Calculated properties

At the PET-MAD-S 1.6 (machine-learned potential) level, Si3As4 in P-43m shows a volume of 21.9 Å³ per atom.
According to GGA-PBEsol, MnCo8 in I4/mmm has a volume of 10.7 Å³ per atom.
At the r²SCAN level, SrCa5Se6 in C2/m shows a volume of 27.0 Å³ per atom.
At the PET-OMat-S (machine-learned potential) level, Ba2GaAl in R3m shows a volume of 41.0 Å³ per atom.
According to r²SCAN, Hf₆NO in R-3 (external pressure of 6 GPa) has a volume of 16.6 Å³ per atom.
At the PET-OMat-S (machine-learned potential) level, Cu5AgP in P4/mmm shows a volume of 13.5 Å³ per atom.
According to HSE06, Nb₅W₄Co in P4/mmm ((100) biaxial strain, ε = -1.5%) (remark: not the ground state; doubtful) has a volume of 15.9 Å³ per atom.
According to PET-OMAD-S+D3(BJ) (machine-learned potential), SnHg₃S₄ in P-43m ((001) biaxial strain, ε = +1%) has a volume of 26.3 Å³ per atom.
At the MACE-MPA-0 (machine-learned potential) level, Pb₅Se₅S in C2/m shows a volume of 29.9 Å³ per atom.
At the SevenNet-0 (machine-learned potential) level, BaMgAu in P-62m (remark: doubtful: it relaxed to a cell whose proportions differ from the given one's by over 8%) shows a volume of 30.1 Å³ per atom.
At the GGA-PBEsol level, Sr₂NiH₄ in I4/mmm shows a volume of 13.7 Å³ per atom.
At the HSE12s level, Lu₃Sc₃P₂As₃Sb in Cm shows a volume of 22.1 Å³ per atom.
At the HSE06 level, V₂NbCo₃ in P4/mmm (remark: doubtful: it relaxed to a cell whose proportions differ from the given one's by over 8%) shows a volume of 13.2 Å³ per atom.
At the GGA-PBEsol level, Cs2Cu2ZrTe4 in C222 shows a volume of 32.8 Å³ per atom.
At the LDA level, In3GaP3Sb in Amm2 shows a volume of 25.5 Å³ per atom.
At the GGA-PBEsol level, Mg₂GaSbN₄ in Pm shows a volume of 13.0 Å³ per atom.
At the MACE-MPA-0 (machine-learned potential) level, Co₂CrGaO₆ in R3 ((0001) biaxial strain, ε = +0.8%) shows a volume of 9.8 Å³ per atom.
At the GGA-PBEsol level, CdNbO₃ in R-3 shows a volume of 14.6 Å³ per atom.
At the rigid-ion Morse (force field) level, ilmenite-type MnGeO₃ shows a volume of 10.5 Å³ per atom. In experiments on MnGeO3 (Pbca), the volume is 12.07 Å³/atom (diffraction).
According to GGA-PBEsol, Zn₄SeSTe₂ in C2 has a volume of 24.1 Å³ per atom.
According to r²SCAN, Ga₂Al₆P₆BiSb in Cm (external pressure of 1.5 GPa) has a volume of 22.3 Å³ per atom.
At the MACE-MPA-0 (machine-learned potential) level, Fe₂GaSi in P4/mmm shows a volume of 11.2 Å³ per atom.
At the MACE-MPA-0 (machine-learned potential) level, Fe₃Co₂Al₃ in R3m (external pressure of 3 GPa) shows a volume of 11.6 Å³ per atom.
At the rigid-ion Morse (force field) level, Mg₂ZnGe₂O₇ in P-42₁m shows a volume of 14.8 Å³ per atom.